DFT results

Fe₄ZnGaN₂ (P6̄m2) by DFT-HSE06 (remark: doubtful: the cell isn't fully relaxed) → net spin moment 1.84 μB per atom
Mn₂RuGa (P4/mmm), 8 GPa by SCAN → net spin moment 0.00 μB per atom; vs measured: Mn2RuGa (C1b, F-43m): saturation moment per atom = 0.1 μB (cubic film)
FePd₆Sb (P4/mmm), +3% equibiaxial strain in (001) by DFT (LDA) → net spin moment 0.54 μB per atom
MnNi₆Hg (P6̄m2) by DFT-r2SCAN → net spin moment 0.91 μB per atom
B35 FeGe by DFT-PBEsol → net spin moment 0.64 μB per atom; vs measured: FeGe (cubic B20, P213): saturation moment per atom = 0.5 μB
HfZrMoTiO₈ (P222), +1.6% strain along the [010] axis, no transverse cell relaxation by mTASK → net spin moment 0.17 μB per atom
MnFe2MgN (P4/mmm), +1% biaxial strain in the (001) plane by DFT (LDA) → net spin moment 0.61 μB per atom
MnNiSn4 (P4/mmm) by DFT-PBEsol (remark: not the ground state) → net spin moment 0.48 μB per atom
NiAgIr₆ (P4/mmm), at the lattice parameters of PtAgIr₆ by DFT-r2SCAN → net spin moment 0.55 μB per atom
ZnMn₂CrO₆ (R3), -0.75% equibiaxial strain in (0001) by DFT-PBEsol → net spin moment 0.40 μB per atom
HgMn₃Se₃Te (P3m1) by HISS (remark: not the ground state) → net spin moment 1.88 μB per atom
Cu₅Fe (Cmmm) by DFT-r2SCAN (remark: doubtful: two programs disagree under PBEsol) → net spin moment 0.52 μB per atom
Fe₇Ni (Pmmm), +2% equibiaxial strain in (100) by DFT-PBEsol → net spin moment 2.18 μB per atom
LiCrTe₂ (P3̄m1), 120° spin spiral by LDA+U → net spin moment 0.00 μB per atom
Ni₅Si (Cmmm), (001) plane strained biaxially by +1.6%, remaining dimensions unchanged by DFT-r2SCAN → net spin moment 0.31 μB per atom
MnInAsSe (R3m) by PBEsol+SOC (remark: not the ground state) → net spin moment 1.25 μB per atom
RuTiTaO₆ (P4₂nm) by DFT-HSE06 → net spin moment 0.11 μB per atom
Co2Pt2Ni3 (C2/m) by DFT-r2SCAN → net spin moment 1.00 μB per atom
HfFe₂O (Cmmm), moments aligned ↑↑↓ by DFT-HSE06 → net spin moment 0.44 μB per atom
Ni₂CoAgIn₂ (Amm2) by BEEF-vdW → net spin moment 0.35 μB per atom
UNI, freestanding sheet by PBEsol+SOC → net spin moment 0.54 μB per atom
CoPd₇ (Fm3̄m) by TM → net spin moment 0.56 μB per atom
LaCr₂Si₂ (I4/mmm), [110] axis strained uniaxially by +0.8% by BEEF-vdW → net spin moment 0.00 μB per atom
CrV₂S₄ (P1̄) by BEEF-vdW → net spin moment 0.00 μB per atom